According to r²SCAN, the orthorhombic Sn3SiO8 (001) surface (Immm) has an ionisation energy of 7.5 eV.
According to r2SCAN+U, the (201) facet of orthorhombic Ni2CrO2(BO3) (Pbam) has an ionisation energy of 5.0 eV.
At the r²SCAN level, the tetragonal Zn4TeSe3 (102) surface (I-42m) shows an ionisation energy of 5.8 eV.
At the r²SCAN level, the monoclinic Cu2HgO4 (20-1) surface (C2/m) shows an ionisation energy of 6.2 eV.
At the r²SCAN level, the orthorhombic LiSrSb (210) surface (Pnma) shows an ionisation energy of 4.0 eV.
According to r²SCAN, the orthorhombic CsCuCdS2 (010) surface (Cmme) has an ionisation energy of 2.5 eV.
According to r2SCAN+rVV10, the (010) surface of AgHgAsS3 (Cc) has an ionisation energy of 5.8 eV.
At the r2SCAN+rVV10 level, the tetragonal CuIn2PSe2 (001) surface (I-4m2) shows an ionisation energy of 5.1 eV.
At the r²SCAN level, the orthorhombic ZnHfN2 (110) surface (Pna2_1) shows an ionisation energy of 4.5 eV.
In experiments on GeS (orthorhombic layered, Pnma), the ionisation energy is 5.74 eV (XPS). At the r2SCAN+D4 level, the orthorhombic germanium(II) sulfide (100) surface (Pnma) shows an ionisation energy of 5.0 eV.